- ZnBa2As2 [Ibam]: r²SCAN volume 31 Å^3/atom; vs observed: volume = 30.14 Å³/atom (200 K, diffraction)
- AgScV2Te4 [P2/m]: r²SCAN G-modulus 30 GPa, modulus of elasticity in tension 77 GPa
- Ac2Ge2O7 [P-1]: r²SCAN volume 16 Å^3/atom
- Hf3ScNi3TlTe8 [Pm]: r²SCAN magnetic moment 0.0 μB/atom
- 2H-NiBaO3 [P6_3/mmc]: HSE calculated VBM–CBM gap 3.2 eV
- Ru2TiO6(11-1) slab [P2_1/c]: r²SCAN WF 5.9 eV
- Mg3Se4 [P2_12_12]: r²SCAN+rVV10 volume 24 Å^3/atom
- W5B2C4 [P6_3/mmc]: r²SCAN D_calc 14.68 g/cm^3, energy relative to competing phases 6 meV atom⁻¹, E_coh 7.74 eV/atom, density of states at the Fermi level 0.12 per eV per atom
- chalcopyrite CdSnP2 [I-42d]: r²SCAN+rVV10 calculated lowest direct bandgap 0.80 eV; vs observed: band gap = 1.17 eV (chalcopyrite, 298 K, direct)
- Sn2K2O3 [I2_13], bands: hse06, direction: fastest, kelvin: 300, field: 300, length: 50, deformation: 0.5: ensemble Monte Carlo (on r²SCAN's valleys corrected by HSE06, with an input set by hand) (remark: with an input chosen by hand, with couplings borrowed from higher states, still rising where the simulation ends) electron vd,max 1.03 10⁷ cm/s
- CrSi2 [I4/mmm]: Boltzmann transport in two models of scattering (r²SCAN's bands fitted to HSE06's, with spin-orbit coupling) two-signed Seebeck coefficient S (T = 600 K) 0.0 uV/K
- Li2HfV6N9 [P6322]: r²SCAN G-modulus 167 GPa, modulus of elasticity in tension 411 GPa
- Al4CuLi4Si3 [P-43m]: r²SCAN ΔHf -0.1 eV/atom
- VTi3Si4 [Pm]: anisotropic Eliashberg theory in r²SCAN anisotropic Eliashberg Tc (r2SCAN) 0.1 K
- Fe3Mn2Zr [R3m]: r²SCAN maximum atomic magnetic moment μ_max 3.96 Bohr magnetons, μ_0M_s 0.00 T, abs(P(EF)) 0.00 %, energy advantage of parallel spin alignment over the best alternative arrangement -45 meV per magnetic atom
- AlLi2 [Immm]: r²SCAN ΔHf -0.1 eV/atom
- CaGe2S2 [P-3m1]: GGA-PBEsol volume 24 Å^3/atom
- WB3 [P-3m1]: r²SCAN volume 9 Å^3/atom
- CuSrLiSiS4 [Pc]: r²SCAN electronic contribution to the dielectric constant from r2SCAN 4.97
- ReZnSr2O6 [I4/m]: r²SCAN D_calc 7.00 g/cm^3, energy relative to competing phases 17 meV atom⁻¹, E_coh 5.34 eV/atom, density of states at the Fermi level 0.21 per eV per atom
- LiGeB3 [Pa-3]: DD-r²SCANH with spin-orbit coupling calculated VBM–CBM gap 2.6 eV
- ZrGa2ZnN4(110) slab [I-42m]: r²SCAN surface energy per unit area 1.7 J m-2
- ReIrB2 [Imm2]: r²SCAN magnetic moment 0.0 μB/atom
- ordered Hf0.5Zr0.5O2 [P-4m2]: r²SCAN aa component of the lattice thermal conductivity tensor at 300 K (BTE with r2SCAN force constants) 3.90 W/(m·K), b-axis lattice thermal conductivity at 300 K from the Boltzmann transport equation with r2SCAN 3.90 W/(m·K), r2SCAN BTE lattice thermal conductivity along c at 300 K 2.96 W/(m·K), MFP below which phonons contribute 50% of κ_lat at 300 K (r²SCAN, BTE) 1.5 nm, lattice contribution to the thermal conductivity at 300 K (directional average, single isotope per element, r2SCAN + BTE) 3.59 W/(m·K), proportion of heat-carrying phonon scattering due to four-phonon interactions in an r2SCAN BTE calculation at 300 K 12.8 %